crystal  space group  case  theory  remark  result  experiment
NiS2  Pbca, no. 61  -  GGA-PBE  -  energy of formation -0.27 eV/atom  NiS2 (Pa-3): formation enthalpy = -140 kJ/mol, or -0.49 eV/atom (298 K)
Hg7Al2Br8  P-1, no. 2  -  r2SCAN+D4  -  energy of formation -0.71 eV/atom  -
BaHgPb  P6_3/mmc, no. 194  -  GGA-PBEsol  -  density 8.99 g/cm³; states at Fermi level 0.20 per eV per atom  -
Cs2RbAs  P63/mmc  -  HSE  -  calculated least direct gap 0.77 eV  -
Co3Ni2Be4P  P4/nmm, no. 129  -  r²SCAN  the magnetic order is undecided  largest atomic moment 0.57 μB; magnetisation 0.04 T; size of the spin polarisation at Fermi level 20 %; lead of parallel spins over the best other order 1 meV per magnetic atom  -
Na3PO4  Pmn2_1, no. 31  -  r²SCAN  -  electronic permittivity by r2SCAN 2.17  -
PH3Cl2  R3m  -  r2SCAN+D4  -  net moment 0.00 μB/atom  -
AgAl2Te3I  Cm, no. 8  -  HSE  -  calculated least direct gap 2.05 eV  -
NaCuS  P4/nmm, no. 129  -  r²SCAN  -  net moment 0.00 μB/atom  -
CsHBr2  I4/mcm, no. 140  -  r2SCAN+rVV10  -  energy of formation -1.19 eV/atom  -
Cu2HgS2  C2  -  HSE  -  calculated band gap 1.45 eV  -
YFe2B2  I4/mmm, no. 139  compare: mixture  RPBE against the same mixture  -  energy in RPBE above the mixture of its competing phases -48 meV per atom  -
InCl  Cmcm, no. 63  -  G0W0 with the Wannier-Mott model (from r2SCAN)  -  energy of the lowest direct exciton by G0W0 and the Bethe-Salpeter equation 2.18 eV  -
Na5CuO2Se  P4/mmm  -  r2SCAN+rVV10  -  energy of formation -1.27 eV/atom  -
Cs2Ag2F9  C2/m, no. 12  -  r²SCAN  -  largest atomic moment 0.40 μB; magnetisation 0.00 T; lead of parallel spins over the best other order -2 meV per magnetic atom  -
VPt3  Pm-3m  no spin  GGA-PBE  -  density 17.63 g/cm³; cohesive energy 5.89 eV/atom; states at Fermi level 2.22 per eV per atom  -
Li6CaPb2  P-3m1  -  r²SCAN  -  shear modulus 20.1 GPa; Young's modulus 48 GPa  -
C15 YFe2  -  -  r²SCAN  -  calculated band gap 0.00 eV  -
CO2  I-42d, no. 122  -  HSE  -  energy of formation -0.93 eV/atom  -
ZnAl2Te4  C2/m, no. 12  -  r2SCAN+rVV10  -  volume 31.6 Å³/atom  -
Mn5Be7  P-3m1, no. 164  double counting: fixed, kelvin: 600  PBEsol+DMFT at 600 K with a fixed double counting  -  magnetic ions' share of the states at the poorer edge of the gap by DMFT, taken as 0 if there is no gap or a wide band sets it 0.0 %  -
RbAs  P212121  -  r2SCAN+rVV10  with a line 91% as strong at 97 cm⁻¹  strongest infrared line 113 cm⁻¹  -
OsP4  C2/c  -  r²SCAN  -  volume 16.0 Å³/atom  -
PbTaO3  Fd-3m, no. 227  -  GGA-PBE  -  density 9.45 g/cm³; energy above competing phases 67 meV/atom; cohesive energy 6.30 eV/atom; states at Fermi level 0.24 per eV per atom  -
Pr2Pd6B  Fm-3m, no. 225  -  r2SCAN+rVV10  -  energy of formation -0.74 eV/atom  -
Sr2ScOsO6  C2/m, no. 12  -  HSE  -  calculated least direct gap 2.13 eV; density 6.62 g/cm³  -
LiMoP2O7  P1  -  r2SCAN+U  -  density 3.39 g/cm³  -
Rb2Cu2ZrS4  P4_2/mcm, no. 132  -  r²SCAN  -  net moment 0.00 μB/atom  -
MgSe  P4332  -  DD-RSH-CAM with spin-orbit coupling  -  calculated band gap 4.24 eV  MgSe (zincblende, F-43m): band gap = 4.0 eV
I  I4/mmm, no. 139  -  r2SCAN+D3  -  largest atomic moment 0.13 μB; magnetisation 0.05 T; size of the spin polarisation at Fermi level 63 %; lead of parallel spins over the best other order 2 meV per magnetic atom  -
Sr2MnAlO5  Ima2  -  r²SCAN  -  bulk modulus 131 GPa  -
triclinic IrTe2  P-1  -  r2SCAN+rVV10  -  calculated band gap 0.00 eV  IrTe2 (C2/m): band gap = 0 eV (a metal, no gap)